## cubic CsPbBr<sub>3</sub> (space group Pm-3m)
DFT-PBE results
remark: without LO-TO splitting
highest zone-center phonon frequency: 76 cm-1

## Pb<sub>2</sub>SeTe (space group P4/mmm), +1.5% uniaxial strain along [110], other dimensions held
GFN1-xTB (tight binding) results
remark: without LO-TO splitting
highest zone-center phonon frequency: 92 cm-1

## CaLaTa<sub>2</sub>O<sub>6</sub> (space group Fm-3m)
DFT-PBE results
remark: without LO-TO splitting
highest zone-center phonon frequency: 748 cm-1

## BaCaTi2O6 (space group I-42m)
DFT (LDA) results
remark: without LO-TO splitting
highest zone-center phonon frequency: 799 cm-1

## Sc5AlN6 (space group C2/m)
PET-OMat-S (machine-learned potential) results
remark: without LO-TO splitting
highest zone-center phonon frequency: 680 cm-1

## gamma-In<sub>2</sub>S<sub>3</sub>, -2% biaxial strain in the (0001) plane
PBE+D3(BJ) results
remark: without LO-TO splitting
highest zone-center phonon frequency: 304 cm-1
experiment: unstrained In2S3 (beta, I41/amd): highest zone-centre phonon 368 cm⁻¹ (300 K, Raman)

## WP (space group P-6m2), +3% biaxial strain in the (0001) plane
DFT-PBE results
remark: without LO-TO splitting
highest zone-center phonon frequency: 382 cm-1

## CdZnS<sub>2</sub> (space group P-4m2), -4.5% biaxial strain in the (001) plane
DFT-PBE results
remark: without LO-TO splitting
highest zone-center phonon frequency: 312 cm-1